Calculated properties

With hybrid DFT (HSE06), we obtain for copper (Cu) in Im-3m a V/N of 12.0 Å3/atom. When Cu (Fm-3m) is measured, the volume is 11.81 Å³/atom (diffraction).
With MACE-MPA-0 (machine-learned potential), we obtain for BaPtCdGa₂ in I-4m2 (-0.75% uniaxial strain parallel to [110]) a V/N of 23.4 Å3/atom.
Calculations on C₉H₉ClN₂O₂ in P-1 ((001) biaxial strain, ε = +2.4%) with HSE06+D3(BJ) yield a V/N of 10.2 Å3/atom. When unstrained C9H9ClN2O2 (P-1) is measured, the volume is 10.20 Å³/atom (298 K, diffraction).
With DFT (PBEsol), we obtain for Pt₄NiCu₃ in P4/mmm (+1.5% uniaxial strain parallel to [100]) a V/N of 13.2 Å3/atom.
With DFT (PBEsol), we obtain for CoSn₄ in P4/nbm ((001) biaxial strain, ε = -0.5%) a V/N of 21.5 Å3/atom.
With rev-vdW-DF2, we obtain for HfSnSe₄ in C2/m a V/N of 26.2 Å3/atom.
Calculations on Dy2S2Te in I4/mmm with PET-OMat-S (machine-learned potential) yield a V/N of 27.2 Å3/atom.
Calculations on Zr₄FeNi in I422 with DFT (PBEsol) yield a V/N of 17.8 Å3/atom.
Calculations on CoAg4Cu3 in P3m1 (-0.75% biaxial strain in the (10-10) plane) with DFT (r2SCAN) yield a V/N of 14.5 Å3/atom.
With BEEF-vdW, we obtain for RhCuIn₃ in I4mm a V/N of 19.8 Å3/atom.
With r²SCAN+D3(BJ), we obtain for C₄H₉NO₄Se in Pc ((001) biaxial strain, ε = +1.6%) a V/N of 9.8 Å3/atom.
Calculations on cubic perovskite caesium calcium hydride with SevenNet-0 (machine-learned potential) yield a V/N of 19.8 Å3/atom.